DFT-r2SCAN predicts that As1 In2 O8 V1 (Pmma) has a bulk modulus B of 85 GPa.
DFT-r2SCAN gives C5 Cr1 Ta5 W1 (P4/nmm) a bulk modulus B of 272 GPa.
DFT-r2SCAN predicts that GaZr4N4 (R3m) has a bulk modulus B of 212 GPa.
r2SCAN+rVV10 predicts that Au (R$\bar{3}$m) has a bulk modulus B of 125 GPa. When Au (cubic, Fm-3m) is measured, the bulk modulus is 171.7 GPa (298 K, adiabatic).
r2SCAN+rVV10 predicts that Mg2 Te3 Zn1 (Cc) has a bulk modulus B of 43 GPa.
DFT-r2SCAN gives Hf3TaC4 (Cmmm) a bulk modulus B of 270 GPa.
DFT-r2SCAN predicts that Be1 Ni3 Pt8 (P$\bar{3}$m1) has a bulk modulus B of 231 GPa.
DFT-r2SCAN gives Ga2 Hf6 Ir1 (I4/mcm) a bulk modulus B of 136 GPa.
DFT-r2SCAN predicts that Mg1 N1 Ti3 (Pm$\bar{3}$m) has a bulk modulus B of 149 GPa.
r2SCAN+U predicts that ZnMo2O4 (Fd-3m) has a bulk modulus B of 169 GPa.
DFT-r2SCAN predicts that Li6YSb3 (R-3m) has a bulk modulus B of 42 GPa.
DFT-r2SCAN gives Ti3Ni2Pt6Cu (P4/mmm) a bulk modulus B of 235 GPa.
DFT-PBEsol predicts that C1 Ta2 Zn1 (P$\bar{3}$m1) has a bulk modulus B of 194 GPa.
r2SCAN+U+rVV10 gives Cu1 O4 Re1 (P$\bar{1}$) a bulk modulus B of 44 GPa. As measured, Cu1 O4 Re1 (I41cd) has a bulk modulus of 26 GPa (295 K, synchrotron X-ray diffraction in a diamond anvil cell with helium).
DFT (LDA) predicts that Al2 Ba1 Zn3 (Pnma) has a bulk modulus B of 62 GPa.
DFT-r2SCAN gives Al3 Co2 Ni1 (P$\bar{3}$m1) a bulk modulus B of 177 GPa.